Crystal, Space group, Case, Functional, Remark, Calculated largest eigenvalue gap in the neighborhood of the Fermi level [eV], Calculated HOMO-LUMO energy gap ΔEHL [eV], experiment
CdZn3O4, P3m1, "neutral Cd vacancy, 32-atom cell", DFT-PBEsol, "doubtful: the moment doesn't fit the electron count, so bands are partly filled on this k-mesh", 0.395, 0.000, "CdZn3O4 (alloy, P63mc): band gap = 2.46 eV (film, near-band-edge luminescence)"